{"formula": "La2AuSi3", "sg": "P-6m2", "xc": "DFT (r2SCAN)", "magnetic moment per atom [μ_B/atom]": 0.00}
{"formula": "W5Mo", "sg": "Cmmm", "xc": "r2SCAN+rVV10", "shear modulus μ [GPa]": 159, "modulus of elasticity in tension [GPa]": 409}
{"formula": "LiLa2Ge6", "sg": "Amm2", "xc": "r2SCAN, for the best-conducting or the mean polarisation", "lowest plasmon energy for the most conductive or the average polarisation [eV]": 14.81}
{"formula": "Ru3IrHgSb9Te3", "sg": "R3", "xc": "DFT (r2SCAN)", "E_compound − E_competing phases [meV atom⁻¹]": 7}
{"formula": "Sc3ZnB5", "sg": "P-3m1", "xc": "DFT (r2SCAN)", "formation energy per atom [eV atom⁻¹]": -0.76}
{"formula": "SOF2(102)", "sg": "P2_1/c", "xc": "r2SCAN+rVV10", "γ_surf [J/m^2]": 0.12}
{"formula": "Sn3P4", "sg": "P-43m", "xc": "DFT (r2SCAN)", "r2SCAN high-frequency relative permittivity": 12.29}
{"formula": "Li2PdAg2", "sg": "R-3m", "xc": "DFT (r2SCAN)", "formation energy per atom [eV atom⁻¹]": -0.22}
{"formula": "TmBi2O4I", "sg": "P4/mmm", "expt.": "volume 18.01 Å³/atom (diffraction)", "xc": "r2SCAN+rVV10", "average volume per atom [Å³ per atom]": 17.8}
{"formula": "Cs3InAs2", "sg": "P2_1/c", "xc": "r2SCAN+rVV10", "magnetic moment per atom [μ_B/atom]": 0.00}
{"formula": "Sc3ZnAl7Ge", "sg": "I4/mmm", "xc": "DFT (r2SCAN)", "average volume per atom [Å³ per atom]": 17.1}
{"formula": "KSrBiTeO6", "sg": "P2_1", "xc": "DFT (r2SCAN)", "formation energy per atom [eV atom⁻¹]": -1.83}
{"formula": "Ga7N6", "sg": "P3m1", "xc": "DFT (r2SCAN)", "average volume per atom [Å³ per atom]": 12.1}
{"formula": "LiCuSb(111)", "sg": "F-43m", "case": "another cut", "xc": "DFT (PBEsol)", "γ_surf [J/m^2]": 0.88}
{"formula": "GeSe", "sg": "Pca2_1", "expt.": "GeSe (Pnma): formation enthalpy -50.3 kJ/mol (298.15 K, fluorine combustion calorimetry)", "xc": "r2SCAN+D4", "formation energy per atom [eV atom⁻¹]": -0.19}
{"formula": "Ca3YSi4", "sg": "Pmm2", "xc": "DFT (r2SCAN)", "remark": "the magnetic order is undecided", "maximum on-site magnetic moment [Bohr magnetons]": 0.13, "μ_0M_s [T]": 0.05, "magnitude of the spin polarisation P at the Fermi energy [%]": 13}